| compound | symmetry | lab value | theory | ΔHf [eV per atom] |
|---|---|---|---|---|
| Ca4BiTe2Br | No. 139 | - | r2SCAN+D3(BJ) | -1.78 |
| MoPtS3Te | No. 156 | - | r2SCAN+rVV10 | -0.46 |
| TeO2 (tellurium dioxide) | No. 5 | TeO2 (P43212): formation enthalpy -321.6 kJ/mol (combustion calorimetry) | optPBE-vdW | -1.12 |
| MoNi3 | No. 223 | - | PBEsol | -0.06 |
| Ti2TaC3 | No. 164 | - | PBEsol | -0.89 |
| YSc2AlN4 | No. 47 | - | r2SCAN | -1.80 |
| Mg3Zn3GeSe8 | No. 12 | - | r2SCAN | -0.81 |
| Fr2RbH3 | No. 139 | - | PET-MAD-S 1.6 (machine-learned potential) | -0.13 |